{"formula": "ordered Sn0.5Ge0.5O2", "sg": "P2/c, No. 13", "case": "-2% biaxial strain in the (001) plane", "xc": "PET-MAD-S 1.6 (machine-learned potential)", "E_strain [meV atom⁻¹]": 10.40, "mean biaxial stress (tension positive) [GPa]": -8.303}
{"formula": "Y2AlBN4", "sg": "Cm, No. 8", "case": "at 5 GPa", "xc": "PBE0@PBE", "computed band-gap energy [eV]": 3.69}
{"formula": "boron nitride", "sg": "F-43m, No. 216", "case": "-2.4% uniaxial strain along [110]", "xc": "non-SCC DFTB (tight binding)", "E_strain [meV atom⁻¹]": 8.195, "uniaxial stress σ (positive in tension) [GPa]": -17.89}
{"formula": "2H-tungsten(IV) selenide", "sg": "P63/mmc, No. 194", "case": "-1.2% biaxial strain in the (0001) plane", "xc": "LDA", "computed band-gap energy [eV]": 0.89, "measured": "WSe2 (P63/mmc): band gap 1.2 eV (n-type)"}
{"formula": "CsCl-type GdAg", "xc": "PBEsol", "atomic volume [Å3/atom]": 23.5, "measured": "volume 24.11 Å³/atom (diffraction)"}
{"formula": "Cs2CdPbCl6", "sg": "Fm-3m", "xc": "PBEsol", "electron effective mass m* [m0]": 0.33}
{"formula": "K2ClBr", "sg": "P4mm", "xc": "PBE", "formation energy per atom [eV/atom]": -1.84}
{"formula": "tetragonal perovskite sodium metatantalate", "xc": "PBEsol", "atomic volume [Å3/atom]": 11.9, "measured": "NaTaO3 (Pnma): volume 11.74 Å³/atom (diffraction)"}
{"formula": "TaWO4", "sg": "P-6m2, No. 187", "case": "-1.5% biaxial strain in the (0001) plane", "xc": "optB86b-vdW", "density of states N(E) averaged over approximately EF ± 0.2 eV [states/eV per atom]": 0.498}
{"formula": "lanthanum pentanickel", "sg": "P6/mmm, No. 191", "case": "on the lattice of LuNi5", "xc": "LDA", "total magnetic moment per atom [μB per atom]": 0.00}
{"formula": "Ru2CoNiSi8", "sg": "R3m, No. 160", "xc": "r2SCAN", "remark": "doubtful: it includes the strain energy of another functional's geometry", "formation energy per atom [eV/atom]": -0.34}
{"formula": "SrSc2B2O7", "sg": "R32, No. 155", "xc": "PBE", "remark": "doubtful", "hole effective mass mh* harmonically averaged over directions [m0]": 4.957}
{"formula": "ZnSnS2", "sg": "P4mm, No. 99", "xc": "LDA", "atomic volume [Å3/atom]": 20.9}
{"formula": "CsBaSb4", "sg": "Pm, No. 6", "case": "+0.5% biaxial strain in the (100) plane", "xc": "PET-OMat-S (machine-learned potential)", "atomic volume [Å3/atom]": 41.6}
{"formula": "Ti2MoCN2", "sg": "P-3m1, No. 164", "case": "+0.8% uniaxial strain along [1-100]", "xc": "MACE-MPA-0 (machine-learned potential)", "atomic volume [Å3/atom]": 10.0}
{"formula": "hcp La", "sg": "P63/mmc", "case": "+1.6% biaxial strain in the (0001) plane, other dimensions held", "xc": "PBEsol+SOC", "remark": "doubtful", "average Fermi velocity [10⁵ m/s]": 3.177}
{"formula": "NbCrAlC", "sg": "P-6m2", "case": "+2.4% biaxial strain in the (11-20) plane", "xc": "r2SCAN", "strain perpendicular to the (11-20) plane [%]": -1.343}
{"formula": "gallium monophosphide", "case": "+1% biaxial strain in the (110) plane", "xc": "PBEsol", "computed band-gap energy [eV]": 1.39, "measured": "unstrained GaP (zinc blende, F-43m): band gap 2.26 eV (indirect)"}
{"formula": "cupric sulfate", "sg": "Pmn21, No. 31", "xc": "PBE", "density of states N(E) averaged over approximately EF ± 0.4 eV [states/eV per atom]": 0.369, "near-EF spin polarization [%]": -26.36, "largest local magnetic moment (spin contribution) [Bohr magnetons]": 0.345, "measured": "CuSO4 (Pnma): ordered moment 1 μB (powder, for Cu, neutron diffraction)"}
{"formula": "YSc2In2N5", "sg": "Imm2, No. 44", "case": "-0.8% biaxial strain in the (001) plane", "xc": "HSE06", "computed smallest direct gap [eV]": 2.317}
{"formula": "VAu7", "sg": "Fm-3m, No. 225", "xc": "PBEsol", "atomic volume [Å3/atom]": 16.8}
{"formula": "HfSi4CGe4", "sg": "R3m, No. 160", "xc": "r2SCAN", "calculated density [g/cm3]": 5.112, "average nearest-neighbor distance [Å]": 2.260, "lattice parameter a [Å]": 3.580, "unit cell dimension c [Å]": 52.09, "mean distance between the hafnium site and the 4 closest atoms [Å]": 2.813}
{"formula": "Hf4VCN4", "sg": "R3m", "case": "on the lattice of Hf4ZrCN4", "xc": "TPSS", "computed band-gap energy [eV]": 0.00}
{"formula": "1:2 ordered perovskite barium magnesium niobium oxide", "xc": "GLLB-SC", "hole effective mass mh* harmonically averaged over directions [m0]": 1.396}